First-principles data

PBEsol predicts that ordered W₀.₅Mo₀.₅O₃ [P4mm] (biaxially strained by -0.75% in the (001) plane) (remark: doubtful: the gap is so narrow that the bands may be crossed or inverted) has a calculated minimum direct band gap of 0.142 eV.
optB88-vdW predicts that ordered Hf₀.₂₅Ti₀.₇₅Si₂ [Amm2] (under +4.5% shear between [100] and [010]) has a density of states N(E) averaged over approximately EF ± 0.4 eV of 0.288 states/eV per atom.
When unstrained La2CuO4 (Cmce) is measured, the volume is 13.63 Å³/atom (diffraction). PBEsol predicts that T-La2CuO4 [I4/mmm] (-1% uniaxial strain along [001]) has a volume per atom of 13.1 Å^3/atom.
WC predicts that hexagonal ErSi₂ (under uniaxial strain of +2% in the [0001] direction) has a degree of spin polarisation around EF of -92.09 % and a largest on-site spin moment of 2.487 μB.
AM05 predicts that Ru₃Ir [Pmm2] has a calculated E_gap of 0.00 eV.
Measurements on unstrained GaF3 (R-3c) find a band gap of 9.8 eV. HSE06 predicts that rhombohedral GaF₃ (at the lattice parameters of AlF₃) has a calculated minimum direct band gap of 7.815 eV.
PBE gives ordered Sc₀.₅In₀.₅N [R3̄m] (remark: without LO-TO splitting) a highest Γ-point phonon frequency of 563 1/cm.
PBE predicts that In5AlP6 [Pm] (+1% biaxial strain in the (001) plane) has a hole effective mass mh* harmonically averaged over directions of 0.150 m0, a strain energy Es of 2.098 meV/atom and a mean in-plane stress (negative in compression) of 1.319 GPa.